Calculated properties

[DFT (LDA)] tetragonal GaY₃MgSi in No. 139: N(E) within ~0.4 eV of EF = 0.737 states/eV per atom
[DFT-r2SCAN] tetragonal Zn₂NiCoZr₂Sc₂ in No. 107: N(E) within ~0.4 eV of EF = 0.739 states/eV per atom, largest normal-mode wavenumber at the simulation cell's Brillouin-zone center = 254.6 cm⁻¹, ScZrCoZn–ScZrNiZn mixing energy (P4mm endmembers as reference) = 38.52 meV per atom
[DFT-PBEsol] orthorhombic Ir₄LuLaB₄N₂ in No. 65: N(E) within ~0.4 eV of EF = 0.193 states/eV per atom, Voigt–Reuss–Hill shear modulus = 97.81 GPa, aggregate Young's modulus Y (VRH) = 259.7 GPa, largest normal-mode wavenumber at the simulation cell's Brillouin-zone center = 1179 cm⁻¹, Poisson's ratio (Voigt–Reuss–Hill average) = 0.328, longitudinal sound speed in the polycrystalline material = 5.413 km s⁻¹
[DFT-HSE06] orthorhombic iron distannide in No. 69: N(E) within ~0.4 eV of EF = 0.321 states/eV per atom, maximum local spin moment = 2.928 μ_B; vs measured: FeSn2 (I4/mcm): ordered moment = 1.7 μB (for Fe, at 5 K)
[DFT-PBEsol] monoclinic Hg₆S₃SeTe₂ in No. 12: N(E) within ~0.4 eV of EF = 0.437 states/eV per atom
[DFT-r2SCAN] monoclinic SnRu₃Sc₂ in No. 12: N(E) within ~0.4 eV of EF = 0.732 states/eV per atom
[WC] orthorhombic cobalt digermanide in No. 64, -1.5% isotropic strain within the (001) plane: N(E) within ~0.4 eV of EF = 0.428 states/eV per atom
[r2SCAN+SOC] ScTi5 in P-62m: N(E) within ~0.4 eV of EF = 1.057 states/eV per atom
[LDA+SOC] Ge3Bi2Se2Te4 in R3m: N(E) within ~0.4 eV of EF = 0.240 states/eV per atom
[r2SCAN+SOC] rhombohedral HfKTe₂ in No. 160: N(E) within ~0.4 eV of EF = 0.484 states/eV per atom
[WC] In6BiSbTe4 in C2/m: N(E) within ~0.4 eV of EF = 0.355 states/eV per atom
[GAM] monoclinic SnCdAsSb in No. 8: N(E) within ~0.4 eV of EF = 0.136 states/eV per atom
[DFT-HSE06] Pd10ZnIn in C2/m: N(E) within ~0.4 eV of EF = 0.733 states/eV per atom
[HSE06+D3(BJ)] monoclinic Sn₂HfSe₄Te₂ in No. 12 (remark: doubtful: it relaxed to a cell whose proportions differ from the given one's by over 8%): N(E) within ~0.4 eV of EF = 0.215 states/eV per atom
[DFT-PBEsol] tetragonal GaRu₂Hf₃ in No. 123: N(E) within ~0.4 eV of EF = 0.614 states/eV per atom, largest normal-mode wavenumber at the simulation cell's Brillouin-zone center = 211.8 cm⁻¹
[SOGGA] TaPt2 in Cmcm: N(E) within ~0.4 eV of EF = 0.489 states/eV per atom